Computed values

β-brass (ZnCu) by optB86b-vdW => rigidity modulus μ of the isotropic aggregate 32.9 GPa, isotropic Young's modulus 90.7 GPa, isotropic Poisson ratio ν 0.379, C11 132 GPa, C12 122 GPa, C13 122 GPa [measured: shear modulus 36.9 GPa (298 K, Hill average of single-crystal elastic constants, ultrasonic), Poisson's ratio 0.356 (298 K, adiabatic, Hill average of single-crystal elastic constants, ultrasonic), C11 129.1 GPa (bcc, single crystal, ordered), C12 109.7 GPa (bcc, single crystal, ordered); ZnCu (bcc): Young's modulus 98.067 GPa (polycrystal)]
Zr2Co (space group I4/mcm) by GGA-PBE => formation enthalpy -0.27 eV/atom [measured: formation enthalpy -0.274 eV per atom (by direct synthesis calorimetry)]
hcp Ru (space group P63/mmc) by HSEsol => C33 799 GPa, C44 235 GPa, C66 242 GPa [measured: C33 624.2 GPa (hcp, single crystal, 298 K, adiabatic), C44 181 GPa (hexagonal, single crystal, 298 K), C66 187.5 GPa (hcp, 300 K)]
CrLiGe2O6 (space group P2_1/c) by r²SCAN => formation enthalpy -2.06 eV/atom
greenockite (cadmium sulphide) by HSEsol => formation enthalpy -0.76 eV/atom [measured: formation enthalpy -34.6 kcal/mol (291 K)]
TaTl3S4 (space group I-43m) by GGA-PBEsol => unit-cell edge length a 7.600 Å [measured: a = 7.67 Å (diffraction)]
Cr3Si (space group Pm-3n) by vdW-DF2 => C33 422 GPa, C44 120 GPa, C66 120 GPa [measured: C44 128.7 GPa (single crystal, ultrasonic wave speeds)]
rock-salt lanthanum monosulfide by BLYP => bulk elastic modulus 71 GPa [measured: bulk modulus 89 GPa]